compound	symmetry	system	theory	remark	electron affinity [eV]	observed
Cd2MgS3	P3m1	(11-20) surface, 8.2 Å film	DFT (PBEsol)	-	4.08	-
ZrGeO4	-	(001) film, about 11 Å thick, with Se for the outermost O	DFT (PBE)	-	4.55	-
MoSSe	P-3m1	two-dimensional (2D) nanosheet, number of layers: 3	rVV10	doubtful	4.02	-
InAlO3	R3c	(11-20) surface, 5.2 Å film	DFT (PBEsol)	-	4.81	-
tin dioxide(0001) slab	P3221	t_film = 6.3 Å	DFT (PBEsol)	-	6.39	SnO2 (phase not stated): electron affinity 4.3 eV (conduction band minimum relative to vacuum)
Al2PAs(11-20) slab	P3m1	t_film = 5.9 Å	PBE+D4	-	4.50	-
cadmoselite (cadmium selenide)	-	(10-10) face, t_film = 3.7 Å	HSE06@PBE	-	3.58	CdSe (P63mc): electron affinity 4.87 eV (photoemission ionisation energy minus band gap)
wurtzite gallium nitride(10-10) slab	P63mc	t_film = 5.5 Å	HSE06@PBE	-	3.52	electron affinity 4.06 eV ((10-10) face, scanning tunnelling spectroscopy in vacuum)